{"formula": "layered LiCoO2", "sg": "R-3m", "xc": "r2SCAN+rVV10", "shear modulus μ [GPa]": 106, "Young's modulus (Y) [GPa]": 263, "measured": "shear modulus = 80 GPa (pulse-echo ultrasound), Young's modulus = 198 GPa (pulse-echo ultrasound)"}
{"formula": "Li7Pt2As3", "sg": "Imm2", "xc": "r2SCAN", "shear modulus μ [GPa]": 28, "Young's modulus (Y) [GPa]": 73}
{"formula": "double perovskite Ca2MnReO6", "xc": "r2SCAN", "shear modulus μ [GPa]": 63, "Young's modulus (Y) [GPa]": 162}
{"formula": "orthorhombic GdIrSi", "sg": "Pnma, #62", "xc": "r2SCAN", "shear modulus μ [GPa]": 67, "Young's modulus (Y) [GPa]": 174}